{"formula": "Au1 K1 P2", "sg": "Cm", "xc": "PBEsol", "mass per unit volume [g cm⁻³]": 4.820, "average nearest-neighbor distance [angstrom]": 2.515, "a-axis lattice constant [angstrom]": 10.77, "unit-cell edge length b [angstrom]": 3.349, "cell length c [angstrom]": 6.451, "angle β between the conventional lattice vectors a and c [deg]": 118.0}
{"formula": "Cu3 Ga1 In2 O6", "sg": "C2/m", "xc": "r2SCAN", "mass per unit volume [g cm⁻³]": 6.392, "average nearest-neighbor distance [angstrom]": 1.906, "a-axis lattice constant [angstrom]": 5.527, "unit-cell edge length b [angstrom]": 9.580, "cell length c [angstrom]": 6.043, "angle β between the conventional lattice vectors a and c [deg]": 107.9}
{"formula": "Hf3 O1", "sg": "R-3c", "xc": "r2SCAN", "mass per unit volume [g cm⁻³]": 13.36, "average nearest-neighbor distance [angstrom]": 2.242, "a-axis lattice constant [angstrom]": 5.573, "Hf-site bond length averaged over the 2 nearest neighbours [angstrom]": 2.242}
{"formula": "Ca1 F2", "sg": "Pnnm", "expt.": "Ca1 F2 (phase not stated): density = 3.2017 g/cm³ (single crystal, 160 K)", "xc": "r2SCAN", "mass per unit volume [g cm⁻³]": 2.730, "average nearest-neighbor distance [angstrom]": 2.247, "a-axis lattice constant [angstrom]": 5.162, "unit-cell edge length b [angstrom]": 5.168, "cell length c [angstrom]": 3.561, "minimum Ca–neighbor distance d_min [angstrom]": 2.247}
{"formula": "Ag1 Rb1 Se1", "sg": "P63/mmc", "xc": "HSE06", "mass per unit volume [g cm⁻³]": 4.961, "average nearest-neighbor distance [angstrom]": 2.977, "a-axis lattice constant [angstrom]": 4.576, "cell length c [angstrom]": 10.05, "Rb-site bond length averaged over the 12 nearest neighbours [angstrom]": 3.646}
{"formula": "ordered HgS0.2Te0.8", "sg": "Imm2", "xc": "r2SCAN", "mass per unit volume [g cm⁻³]": 7.685, "average nearest-neighbor distance [angstrom]": 2.723, "a-axis lattice constant [angstrom]": 4.563, "unit-cell edge length b [angstrom]": 22.84, "cell length c [angstrom]": 6.409, "Hg-site bond length averaged over the 4 nearest neighbours [angstrom]": 2.794}
{"formula": "LiRhF6", "sg": "R-3", "expt.": "a = 5.02, c = 13.559 Å (diffraction)", "xc": "r2SCAN", "mass per unit volume [g cm⁻³]": 3.901, "average nearest-neighbor distance [angstrom]": 1.885, "cell length c [angstrom]": 13.48, "Li-site bond length averaged over the 6 nearest neighbours [angstrom]": 2.004}
{"formula": "Nb1 O4 Sb1", "sg": "P21/c", "expt.": "Nb1 O4 Sb1 (stibiocolumbite, Pna21): density = 5.68 g/cm³", "xc": "r2SCAN", "mass per unit volume [g cm⁻³]": 5.504, "average nearest-neighbor distance [angstrom]": 1.915, "a-axis lattice constant [angstrom]": 7.617, "unit-cell edge length b [angstrom]": 5.382, "cell length c [angstrom]": 8.363, "angle β between the conventional lattice vectors a and c [deg]": 101.2}
{"formula": "Ag2 In1 Sb2 Sn1", "sg": "R3m", "xc": "PBEsol", "mass per unit volume [g cm⁻³]": 7.676, "average nearest-neighbor distance [angstrom]": 2.845, "a-axis lattice constant [angstrom]": 4.856, "cell length c [angstrom]": 22.01, "Ag-site bond length averaged over the 8 nearest neighbours [angstrom]": 2.904}
{"formula": "Br2 Nb1 Se2", "sg": "C2/m", "expt.": "a = 6.662, b = 11.677, c = 7.083 Å (293 K, X-ray diffraction, on the paper's own axes)", "xc": "HSE06+D3", "mass per unit volume [g cm⁻³]": 5.224, "average nearest-neighbor distance [angstrom]": 2.522, "a-axis lattice constant [angstrom]": 6.638, "unit-cell edge length b [angstrom]": 11.62, "cell length c [angstrom]": 7.303, "angle β between the conventional lattice vectors a and c [deg]": 112.0}
{"formula": "RhCu4Al5", "sg": "P4/m", "xc": "r2SCAN", "mass per unit volume [g cm⁻³]": 6.299, "average nearest-neighbor distance [angstrom]": 2.552, "a-axis lattice constant [angstrom]": 6.573, "cell length c [angstrom]": 3.002, "Rh-site bond length averaged over the 8 nearest neighbours [angstrom]": 2.567}
{"formula": "Ca2Os2SiGeC", "sg": "Cm", "xc": "r2SCAN", "mass per unit volume [g cm⁻³]": 7.649, "average nearest-neighbor distance [angstrom]": 2.263, "a-axis lattice constant [angstrom]": 11.07, "unit-cell edge length b [angstrom]": 4.107, "cell length c [angstrom]": 7.132, "angle β between the conventional lattice vectors a and c [deg]": 129.8}
{"formula": "Ge1 Pb1 Pt4 Sn2 Zr4", "sg": "Cm", "xc": "r2SCAN", "mass per unit volume [g cm⁻³]": 10.78, "average nearest-neighbor distance [angstrom]": 2.701, "a-axis lattice constant [angstrom]": 14.88, "unit-cell edge length b [angstrom]": 4.489, "cell length c [angstrom]": 7.784, "angle β between the conventional lattice vectors a and c [deg]": 100.1}
{"formula": "Mo1 Ta2 V1", "sg": "P4/mmm", "xc": "PBEsol", "mass per unit volume [g cm⁻³]": 13.34, "average nearest-neighbor distance [angstrom]": 2.736, "a-axis lattice constant [angstrom]": 3.165, "cell length c [angstrom]": 6.324, "V-site bond length averaged over the 14 nearest neighbours [angstrom]": 2.917}
{"formula": "Ba2 Mg1 O8 V2", "sg": "R-3m", "xc": "HSE06", "mass per unit volume [g cm⁻³]": 4.633, "average nearest-neighbor distance [angstrom]": 1.847, "a-axis lattice constant [angstrom]": 5.712, "cell length c [angstrom]": 20.12, "Mg-site bond length averaged over the 6 nearest neighbours [angstrom]": 2.411}
{"formula": "Al1 Ba1 Rh1 Zr1", "sg": "F-43m", "xc": "r2SCAN", "mass per unit volume [g cm⁻³]": 7.110, "average nearest-neighbor distance [angstrom]": 3.007, "a-axis lattice constant [angstrom]": 6.944, "Ba-site bond length averaged over the 8 nearest neighbours [angstrom]": 3.007}
{"formula": "ordered PtCd0.5Zn0.5", "sg": "Pmmm", "xc": "r2SCAN", "mass per unit volume [g cm⁻³]": 15.06, "average nearest-neighbor distance [angstrom]": 2.724, "a-axis lattice constant [angstrom]": 2.919, "unit-cell edge length b [angstrom]": 3.586, "cell length c [angstrom]": 5.982, "Cd-site bond length averaged over the 12 nearest neighbours [angstrom]": 2.863}
{"formula": "La3ZnGa2", "sg": "P4/mmm", "xc": "PBEsol", "mass per unit volume [g cm⁻³]": 6.777, "average nearest-neighbor distance [angstrom]": 3.194, "a-axis lattice constant [angstrom]": 3.665, "cell length c [angstrom]": 11.34, "Ga-site bond length averaged over the 14 nearest neighbours [angstrom]": 3.425}
{"formula": "As4 Hg1 Mg1 Si2", "sg": "I-4", "xc": "r2SCAN", "mass per unit volume [g cm⁻³]": 5.089, "average nearest-neighbor distance [angstrom]": 2.431, "a-axis lattice constant [angstrom]": 5.900, "cell length c [angstrom]": 10.89, "As-site bond length averaged over the 4 nearest neighbours [angstrom]": 2.498}
{"formula": "BaSr3Cl4I4", "sg": "I4mm", "xc": "r2SCAN", "mass per unit volume [g cm⁻³]": 3.936, "average nearest-neighbor distance [angstrom]": 3.233, "a-axis lattice constant [angstrom]": 7.660, "cell length c [angstrom]": 15.09, "I-site bond length averaged over the 10 nearest neighbours [angstrom]": 3.667}
{"formula": "Cs2PbSe2O8", "sg": "R-3m", "xc": "r2SCAN", "mass per unit volume [g cm⁻³]": 5.391, "average nearest-neighbor distance [angstrom]": 1.911, "a-axis lattice constant [angstrom]": 5.895, "cell length c [angstrom]": 23.30, "Cs-site bond length averaged over the 10 nearest neighbours [angstrom]": 3.178}
{"formula": "Mg2 S1 Se4 Te1 Zn4", "sg": "Cm", "xc": "r2SCAN", "mass per unit volume [g cm⁻³]": 4.468, "average nearest-neighbor distance [angstrom]": 2.467, "a-axis lattice constant [angstrom]": 15.24, "unit-cell edge length b [angstrom]": 4.078, "cell length c [angstrom]": 9.768, "angle β between the conventional lattice vectors a and c [deg]": 105.8}
{"formula": "Nb1 Os1 P1", "sg": "F-43m", "xc": "r2SCAN", "mass per unit volume [g cm⁻³]": 10.30, "average nearest-neighbor distance [angstrom]": 2.543, "a-axis lattice constant [angstrom]": 5.872, "P-site bond length averaged over the 4 nearest neighbours [angstrom]": 2.543}
{"formula": "Ba1 Mg1 O1 S1", "sg": "P63mc", "xc": "r2SCAN", "mass per unit volume [g cm⁻³]": 3.852, "average nearest-neighbor distance [angstrom]": 2.218, "a-axis lattice constant [angstrom]": 4.122, "cell length c [angstrom]": 12.29, "mean first-shell distance at the Mg site [angstrom]": 1.898}
{"formula": "Si1 W1 Zr1", "sg": "Pnma", "xc": "r2SCAN", "mass per unit volume [g cm⁻³]": 9.966, "average nearest-neighbor distance [angstrom]": 2.601, "a-axis lattice constant [angstrom]": 6.960, "unit-cell edge length b [angstrom]": 3.539, "cell length c [angstrom]": 8.202, "Zr-site bond length averaged over the 9 nearest neighbours [angstrom]": 2.907}
{"formula": "C1 Pb1 Si1", "sg": "Imm2", "xc": "r2SCAN", "mass per unit volume [g cm⁻³]": 7.258, "average nearest-neighbor distance [angstrom]": 2.183, "unit-cell edge length b [angstrom]": 3.899, "mean first-shell distance at the Pb site [angstrom]": 2.319}
{"formula": "Au1 V1", "sg": "P2/m", "xc": "r2SCAN", "mass per unit volume [g cm⁻³]": 13.60, "average nearest-neighbor distance [angstrom]": 2.687, "a-axis lattice constant [angstrom]": 4.981, "unit-cell edge length b [angstrom]": 2.722, "cell length c [angstrom]": 6.879, "angle β between the conventional lattice vectors a and c [deg]": 103.2}
{"formula": "Cu1 Ti2 V1", "sg": "P42/mmc", "xc": "r2SCAN", "mass per unit volume [g cm⁻³]": 6.073, "average nearest-neighbor distance [angstrom]": 2.475, "a-axis lattice constant [angstrom]": 4.875, "cell length c [angstrom]": 4.837, "Cu-site bond length averaged over the 12 nearest neighbours [angstrom]": 2.718}
{"formula": "Nb1 O8 Ta1 Y2", "sg": "C2", "xc": "r2SCAN", "mass per unit volume [g cm⁻³]": 6.523, "average nearest-neighbor distance [angstrom]": 1.959, "a-axis lattice constant [angstrom]": 7.029, "unit-cell edge length b [angstrom]": 10.98, "cell length c [angstrom]": 5.076, "angle β between the conventional lattice vectors a and c [deg]": 131.1}
{"formula": "Ga1 La2 Se1", "sg": "R-3m", "xc": "r2SCAN", "mass per unit volume [g cm⁻³]": 5.889, "average nearest-neighbor distance [angstrom]": 3.104, "a-axis lattice constant [angstrom]": 4.251, "cell length c [angstrom]": 23.05, "Ga-site bond length averaged over the 6 nearest neighbours [angstrom]": 3.143}
{"formula": "Nb1 Ru3 Si2", "sg": "P4/mmm", "xc": "r2SCAN", "mass per unit volume [g cm⁻³]": 9.313, "average nearest-neighbor distance [angstrom]": 2.537, "a-axis lattice constant [angstrom]": 2.915, "cell length c [angstrom]": 9.491, "Nb-site bond length averaged over the 14 nearest neighbours [angstrom]": 2.891}
{"formula": "Ba1 In2 Sr1 Zn2", "sg": "Cm", "xc": "r2SCAN", "mass per unit volume [g cm⁻³]": 5.761, "average nearest-neighbor distance [angstrom]": 2.997, "mean bond length at the Ba site for 16-fold coordination [angstrom]": 3.706, "mean bond length at the Sr site for 16-fold coordination [angstrom]": 3.694}